First-principles data

- CHfNTi in No. 160, on the lattice of VTiCN: r²SCAN mean distance to the nearest neighbour 2.077 Å, mean distance from the Hf site to its 6 nearest neighbours 2.143 Å
- HfS3Se3Zr2 in No. 156: r²SCAN+D3(BJ) mean electron effective mass 0.61 electron masses
- BNi3Zr in No. 221: GGA-PBEsol bulk modulus 203 GPa
- D019 AlTi3: r²SCAN bulk modulus 122 GPa [lab value: bulk modulus 113 GPa]
- 8H-SiC in P63mc, +0.5% biaxial strain in the (0001) plane: r²SCAN volume 10.4 Å³ per atom [lab value: unstrained SiC (8-layer polytype, P63mc): volume 10.34 Å³/atom (diffraction)]
- SiSe2 in P-3m1, on the lattice of SiS2: HSE06+D3(BJ) computed band gap 0.63 eV [lab value: unstrained SiSe2 (phase not stated): band gap 2.4 eV]
- RbTe2Y in No. 164: MACE-MPA-0 (machine-learned potential) elastic constant C44 12.63 GPa, Poisson's ratio (Hill average) 0.251, longitudinal speed of sound in a polycrystal 3.115 km/s, transverse speed of sound in a polycrystal 1.796 km/s, elastic Debye temperature 175.8 K
- AlZn2 in No. 139: r²SCAN density 5.574 g/cm³, mean distance to the nearest neighbour 2.501 Å, lattice constant a 3.534 Å, lattice constant c 7.523 Å, mean distance from the Zn site to its 14 nearest neighbours 2.966 Å
- CdS4SeZn4 in No. 160: LDA volume 20.3 Å³ per atom
- Al4Rh3Ru in No. 123: r²SCAN density of states within about 0.2 eV of the Fermi level 0.203 states/eV per atom
- CoRh5 in No. 123, at 6 GPa: LDA net magnetic moment 0.00 μB per atom
- AuCaO2 in No. 12: HSEsol computed band gap 2.12 eV
- Cd2HgSe4Zn in No. 8, +1.6% biaxial strain in the (001) plane, other dimensions held: r²SCAN lowest optical phonon at the zone centre (negative if imaginary) 26.24 cm⁻¹
- As4GaIn3 in No. 164, +1.5% shear strain between [1-100] and [0001]: r²SCAN (remark: without LO-TO splitting) highest zone-center phonon frequency 151 cm⁻¹
- BaAlAs2O8 in P-3m1: GGA-PBEsol elastic constant C33 85.64 GPa, elastic constant C44 17.11 GPa, Poisson's ratio (Hill average) 0.326, longitudinal speed of sound in a polycrystal 5.175 km/s, transverse speed of sound in a polycrystal 2.628 km/s, elastic Debye temperature 357.7 K
- Cd2S3TeZn2 in No. 160, -3% biaxial strain in the (0001) plane: MACE-MPA-0 (machine-learned potential) volume 24.3 Å³ per atom
- HgPb3Te6Zn2 in No. 12: GGA-PBEsol (remark: without LO-TO splitting) highest zone-center phonon frequency 126 cm⁻¹
- C3Mo2Zr2 in No. 166: GGA-PBEsol lowest optical phonon at the zone centre (negative if imaginary) 103.2 cm⁻¹, resistivity from phonons at 300 K (in the basal plane) 36.38 μΩ cm, resistivity from phonons at 300 K (along c) 74.22 μΩ cm, electron-phonon coupling constant λ 0.696, electrons' mean free path at 300 K 4.083 nm
- MoNb4 in No. 87: GGA-PBEsol lowest optical phonon at the zone centre (negative if imaginary) 167.2 cm⁻¹
- AlB2GaSb4 in No. 38: HSE computed smallest direct gap 0.478 eV
- Zr2PdCu3In2 in P-4m2: SCAN+rVV10 density of states within about 0.2 eV of the Fermi level 0.230 states/eV per atom
- CuLuO2 in No. 194, -1.5% biaxial strain in the (10-10) plane: optB88-vdW volume 14.6 Å³ per atom
- MoSi2Ti in No. 71: MACE-MPA-0 (machine-learned potential) (remark: without LO-TO splitting) highest zone-center phonon frequency 392 cm⁻¹
- Sn3S2Se4 in Cm, +1% biaxial strain in the (001) plane: rVV10 computed smallest direct gap 0.525 eV
- AlCu2InNi2Ti2 in No. 115: HSE volume 13.7 Å³ per atom
- O4SiTi in No. 119: MACE-MPA-0 (machine-learned potential) shear modulus (Hill average) 87.87 GPa, Young's modulus (Hill average) 231.0 GPa, elastic constant C11 315.6 GPa, elastic constant C12 147.2 GPa, elastic constant C13 160.2 GPa, elastic constant C33 297.7 GPa
- MoPt2-type Pt2V in No. 71, -1.5% biaxial strain in the (010) plane: PBEsol+DMFT largest lasting moment of a d shell in the paramagnet 0.284 μB, largest instantaneous moment of a d shell 1.899 μB, mass enhancement of the quasiparticles 1.244
- Mg4MoO10Te in No. 38: GGA-PBEsol mean electron effective mass 3.25 electron masses
- LiZrRuBi in F-43m: SevenNet-0+D3(BJ) (machine-learned potential) (remark: without LO-TO splitting) highest zone-center phonon frequency 303 cm⁻¹
- Al2As2Cs2S in No. 12: r²SCAN lowest optical phonon at the zone centre (negative if imaginary) 50.48 cm⁻¹, mean electronic relative permittivity 5.539, long-wavelength refractive index (mean over directions) 2.353
- Cl4I2Rb2Se in No. 139: r²SCAN computed band gap 1.70 eV
- NbNiSi2 in No. 129: GGA-PBEsol formation energy -0.66 eV per atom